compound & space group & case & method & remark & result & expt. \\
\hline
La2Rh2Ag & P2/m & +2.4% biaxial strain in the (001) plane & r²SCAN & - & longest distance from La to its first shell of neighbours 2.926 Å; strain normal to the (001) plane -2.090 % & - \\
2H-AlP & - & +1.6% (0001) biaxial strain & GFN1-xTB (tight binding) & - & energy relative to the unstrained cell 5.035 meV/atom; mean in-plane stress, positive in tension 2.248 GPa & - \\
GaAl₂P₃ & No. 71 & - & PBEsol & - & lowest optical phonon at the zone centre (negative if imaginary) 101.3 cm⁻¹ & - \\
BaSrAg₄ & No. 71 & cell parameters taken from BaSrCu₄ & r²SCAN & - & lowest optical phonon at the zone centre (negative if imaginary) -37.94 cm⁻¹ & - \\
open-framework Si (Si24) & - & -0.8% strain applied along the [010] axis & HSE06 & without LO-TO splitting & highest zone-center phonon frequency 551 cm-1 & unstrained Si (diamond cubic, Fd-3m): highest zone-centre phonon = 520.4 cm⁻¹ (Raman spectroscopy) \\
Ta₂ZrMoP₄ & No. 25 & cell parameters taken from Ta₂NbMoP₄ & WC & - & density of states within about 0.2 eV of the Fermi level 0.267 states/eV per atom & - \\
L12 ZrIr3 & Pm-3m & - & LDA & - & volume 15 Å³/atom & volume = 15.33 Å³/atom (diffraction) \\
GaAlB₂N₄ & No. 160 & +2% (0001) biaxial strain & r²SCAN & - & volume 9 Å³/atom & - \\
TiGeSi & No. 65 & cell parameters taken from WGeSi & HISS+SOC & - & calculated band gap 0.0 eV & - \\
Rh₂Co₃Ni & No. 12 & ε = +2% along [001], all other strain components zero & PBEsol & - & density of states within about 0.2 eV of the Fermi level 1.355 states/eV per atom; spin polarisation near the Fermi level -23.71 %; largest spin moment on one atom 1.845 μB; energy relative to the unstrained cell 4.784 meV/atom; uniaxial stress, positive in tension 6.274 GPa & - \\
Ga₄SnAs₂Se & No. 121 & - & r²SCAN & without LO-TO splitting & highest zone-center phonon frequency 260 cm-1 & - \\
Si2GeSn & Cm & -1.5% uniaxial strain along [010], other dimensions held & PET-OMAD-S (machine-learned potential) & - & lowest optical phonon at the zone centre (negative if imaginary) 36.03 cm⁻¹ & - \\
SrCo2Ge2 & I4/mmm & - & PBEsol+DMFT & - & largest lasting moment of a d shell in the paramagnet 0.143 μB; largest instantaneous moment of a d shell 1.400 μB; mass enhancement of the quasiparticles 1.290 & - \\
Zr₂TaSn & No. 63 & - & MACE-MPA-0 (machine-learned potential) & - & lowest optical phonon at the zone centre (negative if imaginary) 76.02 cm⁻¹ & - \\
K₂BaSrI₆ & No. 146 & -1.5% (0001) biaxial strain & HSE06+BSE & - & refractive index at 589 nm with excitons 2.001 & - \\
SrSbNO₂ & No. 46 & - & HSE06 & - & formation energy -1.3 eV/atom & - \\
delta-WN & P-6m2 & +0.75% shear strain between [0001] and [1-100] & r²SCAN & - & lowest optical phonon at the zone centre (negative if imaginary) 463.0 cm⁻¹ & - \\
CdMgS₂ & No. 31 & +1.2% strain applied along the [001] axis & PBEsol & - & static dielectric constant 8 & - \\
CaReF₆ & No. 148 & -2% (112̄0) biaxial strain & PBEsol & without LO-TO splitting & highest zone-center phonon frequency 655 cm-1 & - \\
CaNbNO₂ & No. 108 & - & PBEsol & - & hole mass (harmonic mean over directions) 0.493 m_e; shear modulus (Hill average) 52.99 GPa; Young's modulus (Hill average) 142.3 GPa; elastic constant C11 278.3 GPa; elastic constant C12 108.2 GPa; elastic constant C13 89.35 GPa & - \\
Ca2AuN & R-3m & - & PBEsol & - & volume 20 Å³/atom & Ca2AuN (Cmcm): volume = 19.89 Å³/atom (diffraction) \\
CsVCl₆ & No. 148 & - & r²SCAN & - & volume 28 Å³/atom & - \\
AlHfZn & I4mm & - & HSE06 & - & volume 17 Å³/atom & - \\
Al4N3P & Cm & - & PET-OMat-S (machine-learned potential) & - & shear modulus (Hill average) 82.64 GPa; Young's modulus (Hill average) 207.9 GPa; Poisson's ratio (Hill average) 0.258; Vickers hardness (empirical estimate) 12.48 GPa; longitudinal speed of sound in a polycrystal 9.306 km/s; transverse speed of sound in a polycrystal 5.317 km/s & - \\
BaAl₂C₂ & No. 164 & - & PET-OMAD-S (machine-learned potential) & - & shear modulus (Hill average) 76.47 GPa; Young's modulus (Hill average) 184.2 GPa; elastic constant C11 200.7 GPa; elastic constant C12 46.79 GPa; elastic constant C13 51.69 GPa; elastic constant C33 235.3 GPa & - \\
Co₂SnGe₂ & No. 164 & cell parameters taken from Co₂GaGe₂ & r²SCAN & - & mean distance to the nearest neighbour 2.316 Å; mean distance from the Sn site to its 6 nearest neighbours 2.465 Å & - \\
SrBaZnN₂ & No. 107 & - & HSE06 & - & calculated band gap 1.6 eV & - \\
V2WNb2 & R-3m & - & SevenNet-l3i5 (machine-learned potential) & - & elastic constant C44 40.01 GPa; Poisson's ratio (Hill average) 0.420; longitudinal speed of sound in a polycrystal 5.019 km/s; transverse speed of sound in a polycrystal 1.868 km/s; elastic Debye temperature 251.6 K & - \\
Ta₂WTiC₄ & No. 38 & - & PBEsol & - & bulk modulus 293 GPa & - \\
InAl₂AsSb₂ & No. 156 & cell parameters taken from InGa₂AsSb₂ & HSE06 & - & lowest optical phonon at the zone centre (negative if imaginary) 41.05 cm⁻¹ & - \\
SiBiTe₃ & No. 162 & - & LDA & - & hole mass (harmonic mean over directions) 0.283 m_e; shear modulus (Hill average) 14.13 GPa; Young's modulus (Hill average) 36.00 GPa; elastic constant C11 65.35 GPa; elastic constant C12 22.61 GPa & - \\
Pb₄CGe₃ & No. 156 & - & r²SCAN & - & density of states within about 0.2 eV of the Fermi level 0.265 states/eV per atom & - \\